Ge1 P1, 2D sheet, biaxial in-plane strain ε = +1.5% by HSE06 → calculated lowest direct bandgap 2.558 eV
Ba1 O6 Pb1 Zr2 (Amm2, no. 38) by TPSS → calculated lowest direct bandgap 3.461 eV
ordered InGa0.5Al0.5O3 (Cm, no. 8), [100] axis strained uniaxially by +2.4% by RPBE → calculated lowest direct bandgap 1.560 eV
In1 N4 Sc2 Y1 (R3m, no. 160) by PBE → calculated lowest direct bandgap 1.568 eV
Bi2 Ca2 O1 Sr2 (Imm2, no. 44) by HSE06@PBE → calculated lowest direct bandgap 1.694 eV
Li2BiNbO6 (R-3) by LDA → calculated lowest direct bandgap 1.507 eV
O4 Si1 Zr1 (F-43m, no. 216) by SCAN → calculated lowest direct bandgap 5.410 eV
rutile-type FeF2, using the MnF2 cell parameters by r2SCAN0 → calculated lowest direct bandgap 4.839 eV, maximum local spin moment 3.766 μ_B [expt.: unstrained FeF2 (P42/mnm): ordered moment 4.05 μB (for Fe, at a low temperature)]
Bi1 Cs1 Nb2 O7 (P4/mmm, no. 123) by HSE06@PBE → calculated lowest direct bandgap 4.091 eV
baddeleyite-type NbNO (P21/c, no. 14), -1.5% equibiaxial strain in (001) by PBEsol → calculated lowest direct bandgap 1.731 eV [expt.: NbNO (P21/c): band gap 2.1 eV (film)]
O6 Si2 Sn1 (C2, no. 5) by mBJ → calculated lowest direct bandgap 5.476 eV
ordered Sb2Se1.5Te1.5 (P-1, no. 2), +2% biaxial (001) strain at constant perpendicular cell length by HSEsol → calculated lowest direct bandgap 0.154 eV
ordered Ga0.75Al0.25N (P3m1, no. 156), +2% [0001] uniaxial strain, lateral dimensions fixed by GW (G₀W₀@PBE) → calculated lowest direct bandgap 3.092 eV [expt.: Ga0.75Al0.25N (alloy, P63mc): band gap 3.95 eV (film, 106 nm, 300 K, spectroscopic ellipsometry)]
ordered Hf0.25Zr0.75O2 (Amm2, no. 38) by LAK → calculated lowest direct bandgap 4.917 eV
ZrTiO4 (I-4m2), +2.4% uniaxial strain along [110], other dimensions held by r2SCAN+rVV10 → calculated lowest direct bandgap 2.795 eV [expt.: unstrained ZrTiO4 (alloy, Pbcn): band gap 3.65 eV (diffuse reflectance at room temperature)]
Hf1 O2 Pb1 S1 (P4/mmm, no. 123), at p = 12 GPa by PBEsol → calculated lowest direct bandgap 1.254 eV
sulvanite Cu3NbS4 (P-43m, no. 215), +2% [001] uniaxial strain, lateral dimensions fixed by PBEsol → calculated lowest direct bandgap 2.035 eV
alpha-quartz SiO2 (P3221, no. 154) by GW (G₀W₀@PBE) → calculated lowest direct bandgap 9.185 eV [expt.: SiO2 (P42/mnm): optical gap 8.75 eV (single crystal, 290 K, optical absorption threshold)]
Be1 O2 Zn1 (P3m1, no. 156), [1-100] axis strained uniaxially by -1.5% by PBE0@PBE → calculated lowest direct bandgap 4.656 eV
BaPb7Zn4S12 (Pm) by PBEsol → calculated lowest direct bandgap 1.391 eV
ordered Cd0.25Hg0.25Zn0.5S (P3m1, no. 156) by HSE06 → calculated lowest direct bandgap 1.686 eV
ordered ZnSn0.5Ge0.5O3 (R3, no. 146) by HSE06@PBE → calculated lowest direct bandgap 4.005 eV
ordered ZnIn0.5Ga1.5O4 (R-3m, no. 166) by PBE0@PBE → calculated lowest direct bandgap 4.446 eV
In2AlSb2As (P3m1) by PBE0 (remark: doubtful: the run may have ended in a false, metastable or unconverged electronic or spin state) → calculated lowest direct bandgap 0.459 eV
Ge5Si3 (P3m1), +1% uniaxial strain along [11-20] by GW (G₀W₀@PBE) → calculated lowest direct bandgap 0.749 eV
GaAl2PAs2 (P3m1), at 1.5 GPa by GW (G₀W₀@PBE) → calculated lowest direct bandgap 2.447 eV
Al3NP2 (P3m1), +1.5% biaxial strain in the (0001) plane by r2SCAN → calculated lowest direct bandgap 0.679 eV
Al1 Ga6 N7 (C2/m, no. 12), -0.5% equibiaxial strain in (100) by HSE06@PBE → calculated lowest direct bandgap 2.058 eV
Cd2ZnSeTe2 (P3m1), -0.75% biaxial strain in the (0001) plane by HSE06@PBE → calculated lowest direct bandgap 1.122 eV
ordered BaHf0.75Zr0.25S3 (P-1, no. 2), [001] axis strained uniaxially by -1% by r2SCAN → calculated lowest direct bandgap 1.512 eV
In1 N8 Sc6 Y1 (C2/m, no. 12) by HSEsol → calculated lowest direct bandgap 1.332 eV
Bi1 Sb1 Se2 Te1 (R3m, no. 160), +2% [1-100] uniaxial strain, lateral dimensions fixed by HSE06@PBE (remark: doubtful: the gap is so narrow that the bands may be crossed or inverted) → calculated lowest direct bandgap 0.045 eV [expt.: unstrained Bi1 Sb1 Se2 Te1 (tetradymite solid solution, R-3m): band gap 0.3 eV (77 K, scanning tunneling spectroscopy)]